Calculated properties

## Mg2Au3Ag3 (Immm), Hg substituting for Au (14-fold site), 1 in 12
PBEsol results
energy of substitution: 0.36 eV

## monoclinic NbS7SeW3 (Cm)
r²SCAN results
D(E) averaged from about 0.4 eV below to about 0.4 eV above EF: 0.266 states/eV per atom

## As2O3 (C2)
HSE06+D3 results
average layer-to-layer distance: 4.585 Å

## orthorhombic BiCuF2S (Cmcm)
SevenNet-0 (machine-learned potential) results
ΔHf: -1.29 eV/atom

## tetragonal Pt12Sn3Ti (P4/mmm), zinc dopant on a tin site (ZnSn) (site 1 of 2), 1/6 substitution
BEEF-vdW results
D(E) averaged from about 0.4 eV below to about 0.4 eV above EF: 0.446 states/eV per atom

## Mg2RuIn (P63/mmc), (0001) surface, 12.5 Å film
r²SCAN results
calculated band-gap energy: 0.00 eV

## cubic BCsH4(110) surface (F-43m), thickness t = 12.8 Å
LDA results
ionization potential: 6.12 eV

## tetragonal Co6Pd(100) surface (I4/mmm), thickness t = 5.1 Å
PET-OMat-S (machine-learned potential) results
remark: doubtful: the cells may differ in a second way, such as a distortion that only some of them made, so their differences needn't come from the stated change
surface energy γ: 2.19 J m⁻²

## monoclinic CsFe2S3 (C2/m), neutral iron monovacancy (VFe), 24-atom cell, μi = μi(pure element)
PBEsol results
formation energy: 2.36 eV

## FrRb2Br3 (P-3m1)
PET-MAD-S 1.6 (machine-learned potential) results
remark: without LO-TO splitting
maximum zone-center phonon frequency (no LO-TO splitting): 96 1/cm

## delafossite CuO2Sc (R-3m), rhodium dopant on a copper site (RhCu), 1/13 substitution
r2SCAN+D3(BJ)-ATM results
remark: doubtful
total spin magnetic moment of the cell: 0.000 μB
maximum spin magnetic moment on a single atom: 0.000 μB

## Sr2CdAs2 (Cmc21), (100) surface, 8.8 Å film
r2SCAN+D3(BJ)-ATM results
surface energy γ: 1.04 J m⁻²

## MgCd2Hg2Te5 (Cm), Sb substituting for Cd (site 2 of 2), 1 in 6
mTASK results
remark: doubtful: the moment doesn't fit the electron count, so bands are partly filled on this k-mesh
total spin magnetic moment of the cell: 0.778 μB
maximum spin magnetic moment on a single atom: 0.258 μB

## monoclinic BiGeLa4Te2 (P2/m)
PBEsol results
unit-cell parameter a: 7.818 Å
b lattice parameter: 4.513 Å
c-axis length: 7.864 Å

## cubic ClTl(110) surface (Fm-3m), thickness t = 11.2 Å
TM results
calculated lowest direct band-gap energy E_dir: 1.934 eV
experiment: bulk ClTl (CsCl structure, Pm-3m): smallest direct gap 3.41 eV (4.2 K, X6+ to X6-)

## trigonal AlAs3Ga5P3 (P3m1), mercury dopant on a gallium site (HgGa) (site 1 of 5), 1/15 substitution
LDA results
remark: doubtful: it includes the strain energy of another functional's geometry
energy of substitution: 1.52 eV

## tetragonal SiS2 (I-42d), Ru substituting for Si, 1 in 8
r2SCAN0 results
calculated energy of the lowest unoccupied state relative to the highest occupied state: 2.448 eV

## PdSnSe4, neutral Sn vacancy in a sheet, 36-atom cell
PBEsol results
electron affinity: 5.04 eV

## trigonal Ba3Cu2O9Ru (P-3m1), neutral copper monovacancy (VCu), 30-atom simulation cell
r²SCAN results
remark: doubtful: the cells may be in different spin or electronic states, so their differences needn't come from the stated change
spin polarisation of the electronic states near the Fermi level: 60.57 %
total spin magnetic moment of the cell: 2.934 μB

## hexagonal HfN(10-10) surface (P63/mmc), thickness t = 5.4 Å
vdW-DF-cx results
calculated band-gap energy: 0.00 eV
experiment: bulk HfN (Fm-3m): band gap 0 eV (a metal, no gap)

## monoclinic AuCa2Ge2(010) surface (C2/m), thickness t = 8.9 Å
HSE06 results
calculated band-gap energy: 0.00 eV

## IrRh2Pt (R-3m), (11-20) surface, 4.1 Å film
r2SCAN+SOC results
remark: doubtful: it includes the strain energy of another functional's geometry
surface energy γ: 2.60 J m⁻²

## γ-HZr(101) surface, thickness t = 10.8 Å
LDA results
D(E) averaged from about 0.2 eV below to about 0.2 eV above EF: 0.727 states/eV per atom

## orthorhombic NiRu4(010) surface (Immm), thickness t = 3.7 Å
r2SCAN+rVV10 results
D(E) averaged from about 0.2 eV below to about 0.2 eV above EF: 1.652 states/eV per atom

## monoclinic Ge8SSe7 (Pm), iodine dopant on a selenium site (ISe) (site 3 of 5), 1/14 substitution
HSE06 results
remark: doubtful: it includes the strain energy of another functional's geometry
energy of substitution: 1.38 eV

## TaSnSSe3 (Pm)
optPBE-vdW results
D(E) averaged from about 0.2 eV below to about 0.2 eV above EF: 0.389 states/eV per atom

## monoclinic AlGaMgO4 (C2/m), neutral gallium monovacancy (VGa), 42-atom simulation cell
r2SCAN+D3(BJ) results
calculated largest spacing between adjacent energy levels near the Fermi level: 4.200 eV
calculated energy of the lowest unoccupied state relative to the highest occupied state: 0.098 eV

## NbNi4Al5 (P4/mmm)
r²SCAN results
mean atomic volume: 12.7 Å³ per atom

## tetragonal Ge2LaMnPd(100) surface (I-4m2), thickness t = 6.4 Å
HISS results
remark: doubtful: it includes the strain energy of another functional's geometry
surface energy γ: 1.56 J m⁻²

## NaYSSe (R3m), (11-20) surface, 8.0 Å film
HSE06 results
ionization potential: 5.54 eV

## monoclinic SbTa5 (P2/m)
HISS results
D(E) averaged from about 0.4 eV below to about 0.4 eV above EF: 0.460 states/eV per atom

## monoclinic S10Sn3V2 (C2/m), two-dimensional crystal, layer count 2
HSE03 results
remark: doubtful: the cells may be in different spin or electronic states, so their differences needn't come from the stated change
ionization potential: 6.58 eV